Computed values

When ordered InP0.2Sb0.8 (R3m, #160) is calculated with DFT (r2SCAN) (remark: without LO-TO splitting), the maximum zone-center phonon frequency (no LO-TO splitting) is 297 cm⁻¹.
We ran M06-HF on barium hafnium zirconium nitride (Ba2HfZrN4) (I-4, #82) and found that its calculated energy gap is 7.98 eV.
When intermetallic TaCr2 (Fd-3m, #227) is calculated with hybrid DFT (HSE06), the softest optical mode frequency at q = 0 (negative if unstable) is 156.1 cm⁻¹.
We ran rVV10 on gold monoselenide (C2/m, #12) and found that its N(E) within ~0.4 eV of E_F is 0.161 states/eV per atom.
We ran DFT (r2SCAN) on strontium bismuth zirconium oxide (SrBi2ZrO6) (R-3, #148) (on the lattice of CaBi2ZrO6) and found that its softest optical mode frequency at q = 0 (negative if unstable) is 85.56 cm⁻¹, its mean high-frequency relative permittivity is 4.959, its polarization-averaged long-wavelength refractive index is 2.227 and its birefringence (n_e − n_o) is -0.018.
When LaFCl2 (R3m, #160) is calculated with rVV10, the cell volume per atom is 23.9 A^3/atom.
We ran PET-MAD-S 1.6 (machine-learned potential) on potassium tungsten sulfide (K3WS4) (I-43m, #217) and found that its C11 is 42.08 GPa, its C12 is 3.02 GPa and its C44 is -7.80 GPa.
When VB2 (P6/mmm) is measured, the volume is 7.93 Å³/atom (295 K, diffraction). We ran DFT (PBEsol) on AlB2-type vanadium diboride and found that its cell volume per atom is 7.7 A^3/atom.